ilmenite-type MgSnO$_3$ (R$\bar{3}$, rhombohedral); HSE06@PBE; calculated smallest direct gap: 4.583 eV
HgTe (F$\bar{4}$3m, cubic), at a pressure of 2 GPa; SCAN; volume: 33 Å³ per atom; vs experimental value: HgTe (F-43m) at ambient pressure: volume 33.70 Å³/atom (diffraction)
Ti2MoAl5 (P4/mmm); PBEsol (remark: doubtful); electron-phonon coupling constant λ: 0.475
B$_3$P$_2$Sb (Imm2, orthorhombic); LDA (remark: doubtful: it includes the strain energy of another functional's geometry); formation energy: -0.1 eV per atom
ordered NbAs$_{0.5}$P$_{1.5}$ (Cm, monoclinic); PBEsol; calculated band gap: 0.0 eV
B2NAs (P-4m2), -2% biaxial strain in the (001) plane; optB86b-vdW; energy relative to the unstrained cell: 10.89 meV/atom; mean in-plane stress, positive in tension: -9.255 GPa
CsCl-type AuZn, uniaxial strain ε = +0.5% along [111]; PBEsol (remark: without LO-TO splitting); highest zone-center phonon: 145 cm⁻¹
B2 CuSc; PBEsol; elastic constant C44: 52.40 GPa; Drude plasma energy (mean over directions): 5.233 eV; resistivity times mean free path, ρλ (mean over directions): 9.586 10⁻¹⁶ Ω m²; Poisson's ratio (Hill average): 0.307; longitudinal speed of sound in a polycrystal: 5.359 km/s; transverse speed of sound in a polycrystal: 2.830 km/s
rock-salt ScN (Fm-3m), +2.4% uniaxial strain along [110]; PW91; volume: 12 Å³ per atom; vs experimental value: unstrained ScN (Fm-3m): volume 10.94 Å³/atom (diffraction)
ScAg$_2$Mg (Fm$\bar{3}$m, cubic); PBEsol; density: 6.421 g/cm³; mean distance to the nearest neighbour: 2.882 Å; lattice constant a: 6.656 Å; mean distance from the Mg site to its 8 nearest neighbours: 2.882 Å
ordered InP$_{0.75}$As$_{0.25}$ (P$\bar{4}$m2, tetragonal); PBEsol; volume: 26 Å³ per atom
CuWMoAl (F-43m); PBEsol; density of states within about 0.2 eV of the Fermi level: 0.556 states/eV per atom; mean Fermi velocity: 5.137 10⁵ m/s; shear modulus (Hill average): 45.07 GPa; Young's modulus (Hill average): 126.1 GPa; elastic constant C11: 224.3 GPa; elastic constant C12: 201.1 GPa